{"compound": "Ga4NP3", "space_group": "P-4m2", "method": "GGA-PBEsol", "computed band gap E_g [eV]": 0.5}
{"compound": "Hf2ZrInC", "space_group": "P4/mmm", "method": "GGA-PBEsol", "bulk modulus [GPa]": 151}
{"compound": "rhombohedral BiAlO3", "space_group": "R3c", "method": "PET-OMAD-S (machine-learned potential)", "remark": "without LO-TO splitting", "ω_max(Γ) [cm⁻¹]": 713}
{"compound": "MgGeN2", "space_group": "Cm", "method": "DFT-LDA", "remark": "doubtful: it includes the strain energy of another functional's geometry", "E_form [eV/atom]": -0.8}
{"compound": "AgZnAsO4", "space_group": "I-4", "system": "+1.5% biaxial strain in the (001) plane, other dimensions held", "method": "HSE06+BSE", "binding energy E_bind of the lowest momentum-direct exciton [eV]": 0.654, "E_opt (first bright exciton) [eV]": 2.729, "n at 589 nm including e–h interaction": 1.935}
{"compound": "delafossite AgAlO2", "space_group": "R-3m", "system": "at 6 GPa", "method": "HSE12", "computed band gap E_g [eV]": 3.4, "observed": "AgAlO2 (R-3m) at ambient pressure: optical gap = 3.6 eV (powder, diffuse reflectance)"}
{"compound": "MgRuAs", "space_group": "P-62m", "method": "optB88-vdW", "DOS near E_F (about ±0.2 eV) [states/eV per atom]": 0.440}
{"compound": "MoW3", "space_group": "Immm", "system": "on the lattice of TaW3", "method": "r²SCAN", "lowest zone-centre optic mode frequency (negative when imaginary) [cm⁻¹]": 120.0}
{"compound": "CaLa2Cu", "space_group": "P4mm", "method": "r²SCAN", "volume [Å3/atom]": 31}
{"compound": "Heusler ScPd2Sn", "space_group": "Fm-3m", "method": "DFT-LDA", "volume [Å3/atom]": 17, "observed": "volume = 17.19 Å³/atom (diffraction)"}
{"compound": "AuReO4", "space_group": "I-4", "method": "mBEEF", "hole effective mass (harmonic mean over directions) [mₑ]": 1.540}
{"compound": "Rb2PbZnF6", "space_group": "Fm-3m", "method": "r²SCAN", "computed E_g^dir [eV]": 5.304}
{"compound": "ordered Hg0.5Cd0.5S0.75Se0.25", "space_group": "P3m1", "method": "GGA-PBEsol", "bulk modulus [GPa]": 58}
{"compound": "Sb4Se4TeS", "space_group": "P2/m", "method": "SCAN+rVV10", "remark": "doubtful: the gap is so narrow that the bands may be crossed or inverted", "computed band gap E_g [eV]": 0.1}
{"compound": "Rb2HI", "space_group": "P4/mmm", "method": "r²SCAN", "remark": "doubtful: the cell and its end members may not have kept one structure", "RbI–RbH mixing energy (Fm-3m endmembers as reference) [meV per atom]": 113.5}
{"compound": "Hf2ZrVN4", "space_group": "P-6m2", "system": "cell parameters taken from Hf2ZrTiN4", "method": "HSE", "DOS near E_F (about ±0.2 eV) [states/eV per atom]": 0.431}